Calculated properties

DFT (PBEsol) gives CaTlSbBr6 (space group P312) a θD from elastic constants of 108.7 K.

vdW-DF2 gives Mg6S5Se (space group C2/m) a θD from elastic constants of 502.5 K.

DFT (r2SCAN) predicts that the zirconium titanium gallium carbide Zr5TiGa2C2 (space group Amm2) has a θD from elastic constants of 485.6 K.

PET-OMAD-S (machine-learned potential) predicts that intermetallic Li4Zn3 (space group R-3m) (initialized in the C2/m phase) has a θD from elastic constants of 330.1 K.

DFT (PBEsol) gives In5BiSe4 (space group Immm) a θD from elastic constants of 181.0 K.

DFT (PBEsol) gives the silver sulfide AgS (space group C2/c) a θD from elastic constants of 192.3 K.

MACE-MPA-0 (machine-learned potential) gives intermetallic Ti3Ag3Au (space group Cmmm) a θD from elastic constants of 267.4 K.

PET-OMAD-S+D3(BJ) (machine-learned potential) predicts that Al5GaP4As2 (space group Cm) has a θD from elastic constants of 422.0 K.

DFT (PBEsol) predicts that D022 Pd3Ta (space group I4/mmm) has a θD from elastic constants of 363.3 K.

DFT (r2SCAN) gives InCa2SbO6 (space group R3) a θD from elastic constants of 509.1 K.

DFT (r2SCAN) gives intermetallic MnCo (space group Pnma) a θD from elastic constants of 659.4 K.

DFT (PBEsol) gives SnLaO2Br (space group I4mm) a θD from elastic constants of 269.8 K.

DFT (LDA) gives intermetallic MgSc2Ru (space group P4/mmm) a θD from elastic constants of 360.7 K.

AM05 gives CaSF (space group C2/m) a θD from elastic constants of 339.1 K.

DFT (PBEsol) gives AgRaSH (space group P4/nmm) a θD from elastic constants of 216.3 K.

hybrid DFT (HSE06) predicts that Ga2In2As3Sb (space group P3m1) has a θD from elastic constants of 272.0 K.

DFT (LDA) predicts that the potassium calcium tantalum oxide K2CaTa2O7 (space group I4/mmm) has a θD from elastic constants of 453.2 K.

DFT (r2SCAN) gives TiIrGe (space group Pnma) a θD from elastic constants of 362.0 K. In experiments on it, the Debye temperature is 399 K (polycrystal, calorimetric, T^3 term of low-temperature specific heat).

DFT (r2SCAN) predicts that TiNb2Ge (space group Cmcm) has a θD from elastic constants of 342.6 K.

DFT (PBEsol) gives YNiIn (space group C2/m) a θD from elastic constants of 278.0 K.

DFT (r2SCAN) gives intermetallic Au4AgGa (space group Cmmm) (keeping the Au4CuGa lattice) a θD from elastic constants of 158.3 K.

hybrid DFT (HSE06) predicts that intermetallic Ta2Re (space group I4/mmm) has a θD from elastic constants of 371.9 K.

hybrid DFT (HSE06) gives Y4SnBiS2 (space group P2/m) a θD from elastic constants of 293.9 K.

DFT (PBEsol) gives the potassium iridium sulfide KIrS2 (space group R-3m) a θD from elastic constants of 323.7 K.

DFT (PBEsol) predicts that CoGe2 (space group Cmce) has a θD from elastic constants of 421.7 K.

DFT (PBEsol) gives SnSi7 (space group P-4m2) a θD from elastic constants of 496.2 K.

hybrid DFT (HSE06) gives VB4 (space group Immm) a θD from elastic constants of 1315 K.

DFT (PBEsol) predicts that intermetallic Ti2Cu3Ru (space group Cmmm) has a θD from elastic constants of 379.7 K.

MACE-MPA-0 (machine-learned potential) predicts that GaAl4PAs4 (space group Imm2) has a θD from elastic constants of 370.1 K.

DFT (r2SCAN) gives the cesium rubidium gadolinium sulfide CsRb3Gd4S8 (space group R-3m) a θD from elastic constants of 261.0 K.

DFT (r2SCAN) predicts that intermetallic Nb3TaCo4 (space group P4/mmm) has a θD from elastic constants of 410.2 K.

DFT (PBEsol) predicts that intermetallic CrFe3 (space group Pmmn) has a θD from elastic constants of 670.1 K.